DFT-r2SCAN predicts that Er2CuCd in Fm-3m has a shear modulus of elasticity of 28 GPa and a modulus of elasticity of 74 GPa. DFT-r2SCAN predicts that Li3BiO4 in P2/c has a shear modulus of elasticity of 49 GPa and a modulus of elasticity of 123 GPa. DFT-r2SCAN predicts that Fe6Ge2B in P-62m has a shear modulus of elasticity of 86 GPa and a modulus of elasticity of 222 GPa. r2SCAN+rVV10 predicts that ordered Hf0.875Zr0.125O2 in I-4m2 has a shear modulus of elasticity of 75 GPa and a modulus of elasticity of 200 GPa. r2SCAN+rVV10 gives PtAu2Sn4 in R-3m a shear modulus of elasticity of 10 GPa and a modulus of elasticity of 30 GPa. DFT-r2SCAN gives theta-CuAl2 in I4/mcm a shear modulus of elasticity of 44 GPa and a modulus of elasticity of 116 GPa. Measurements on CuAl2 (I4/mcm) find a shear modulus of 41.4 GPa (4.2 K, ultrasonic pulse-echo) and a Young's modulus of 103 GPa. DFT-r2SCAN gives Y4Zn3In in R-3m a shear modulus of elasticity of 37 GPa and a modulus of elasticity of 94 GPa. DFT-r2SCAN predicts that Sc6FeAl2 in Fm-3m has a shear modulus of elasticity of 39 GPa and a modulus of elasticity of 96 GPa. r2SCAN+rVV10 gives LiScW2O8 in C2/c a shear modulus of elasticity of 56 GPa and a modulus of elasticity of 143 GPa. r2SCAN+U predicts that ziesite (Cu2V2O7) has a shear modulus of elasticity of 30 GPa and a modulus of elasticity of 81 GPa. DFT-r2SCAN gives Sr3MoO6 in Cmc2_1 a shear modulus of elasticity of 20 GPa and a modulus of elasticity of 52 GPa. DFT-r2SCAN gives K2SbO2(PO4) in Pnma a shear modulus of elasticity of 14 GPa and a modulus of elasticity of 39 GPa. r2SCAN+U gives NiAs2O6 in P-31m a shear modulus of elasticity of 96 GPa and a modulus of elasticity of 244 GPa. DFT-r2SCAN predicts that Hf4CN in Imma has a shear modulus of elasticity of 48 GPa and a modulus of elasticity of 131 GPa. DFT-r2SCAN gives Sm3Mg4Ge4 in Immm (no spin) a shear modulus of elasticity of 37.5 GPa and a modulus of elasticity of 94.5 GPa. DFT-r2SCAN gives YRu2Si2 in I4/mmm a shear modulus of elasticity of 88 GPa and a modulus of elasticity of 223 GPa. r2SCAN+U predicts that Li4Mn3Fe3Sb2O16 in P1 has a shear modulus of elasticity of 73 GPa and a modulus of elasticity of 188 GPa. r2SCAN+U predicts that ordered inverse spinel Mn2TiO4 has a shear modulus of elasticity of 55 GPa and a modulus of elasticity of 147 GPa. DFT-r2SCAN predicts that La7Rh5 in C2/m has a shear modulus of elasticity of 17 GPa and a modulus of elasticity of 46 GPa. DFT-r2SCAN gives TiV3N4 in Pm-3m a shear modulus of elasticity of 160 GPa and a modulus of elasticity of 404 GPa. r2SCAN+U gives inverse spinel MgGa2O4 in Imma a shear modulus of elasticity of 101 GPa and a modulus of elasticity of 259 GPa. DFT-r2SCAN gives Sr5TaN5 in Pbcm a shear modulus of elasticity of 38 GPa and a modulus of elasticity of 98 GPa. DFT-r2SCAN gives CuGa5S8 in P-42m a shear modulus of elasticity of 32 GPa and a modulus of elasticity of 80 GPa. DFT-r2SCAN gives LaNi2Al3 in Cmcm a shear modulus of elasticity of 62 GPa and a modulus of elasticity of 155 GPa. r2SCAN+rVV10 predicts that ordered MgTe0.5Se0.5 in R3m has a shear modulus of elasticity of 15 GPa and a modulus of elasticity of 40 GPa. r2SCAN+rVV10 gives NiAs-type BeTe a shear modulus of elasticity of 17 GPa and a modulus of elasticity of 48 GPa. r2SCAN+rVV10 predicts that Cu2HgGeTe3Se in Cm has a shear modulus of elasticity of 23 GPa and a modulus of elasticity of 60 GPa. DFT-r2SCAN gives scheelite-type CaMoO4 in I41/a a shear modulus of elasticity of 41 GPa and a modulus of elasticity of 105 GPa. Experimentally, it has a shear modulus of 40 GPa (tetragonal, single crystal, 298 K, Hill average of single-crystal constants, adiabatic, ultrasonic pulse) and a Young's modulus of 103 GPa. r2SCAN+rVV10 predicts that BaPtAs2 in Cmcm has a shear modulus of elasticity of 33 GPa and a modulus of elasticity of 88 GPa. DFT-r2SCAN gives CoNi2B in Pnma a shear modulus of elasticity of 89 GPa and a modulus of elasticity of 237 GPa. DFT-r2SCAN predicts that MgCd2Te3 in Cmc2_1 has a shear modulus of elasticity of 13 GPa and a modulus of elasticity of 36 GPa. DFT-r2SCAN predicts that FeCoB3 in Cmcm has a shear modulus of elasticity of 122 GPa and a modulus of elasticity of 312 GPa.